Computed values

Within HSE06, a sheet of ZrSnSSe3 (uniaxial strain of +1% in the sheet plane, transverse to the shortest primitive vector) is found to have a theoretical lowest direct bandgap of 1.364 eV. Sr2Ti2SnO8 [C2/m] was studied in LC-ωPBE, where its theoretical lowest direct bandgap equals 10.35 eV. Bi4P4Se8TeS3 [Pm] was studied in HSE06+D3(BJ), where its theoretical lowest direct bandgap equals 0.294 eV. Within HSE06, Sc8Te3Se9 [C2] ((010)-plane biaxial strain: +4.5%, cell clamped out of plane) is found to have a theoretical lowest direct bandgap of 1.489 eV, an E_strain of 32.29 meV atom⁻¹ and an average in-plane stress (σxx + σyy)/2 (tensile > 0) of 4.058 GPa. coronene (C24H12) (at 2 GPa) was studied in HSE06+D3(BJ), where its theoretical lowest direct bandgap equals 3.030 eV. Experimentally, C24H12 (P21/c) has an optical gap of 2.8 eV (film, 100 nm, electron energy-loss spectroscopy). Ga2SeS [Cm] (uniaxial ε_[100] = -3%, ε⊥ = 0) was studied in rev-vdW-DF2 (remark: doubtful: it relaxed to a cell whose proportions differ from the given one's by over 8%), where its theoretical lowest direct bandgap equals 1.498 eV. C6N6O3 [P21] was studied in r2SCANh, where its theoretical lowest direct bandgap equals 3.751 eV. Within DD-RSH-CAM, Sr4Al6O12S [I-43m] is found to have a theoretical lowest direct bandgap of 6.130 eV. KAlSe2 [I-42d] (at 8 GPa) was studied in GW (G₀W₀@r2SCAN), where its theoretical lowest direct bandgap equals 4.496 eV. Within LDA, a sheet of ScCl3 is found to have a theoretical lowest direct bandgap of 3.755 eV. Within RS-DDH, Ag2ZnBr2I2 [P1] is found to have a theoretical lowest direct bandgap of 3.736 eV. C6H7NO3 [P21/m] (at 6 GPa) was studied in rVV10, where its theoretical lowest direct bandgap equals 2.751 eV.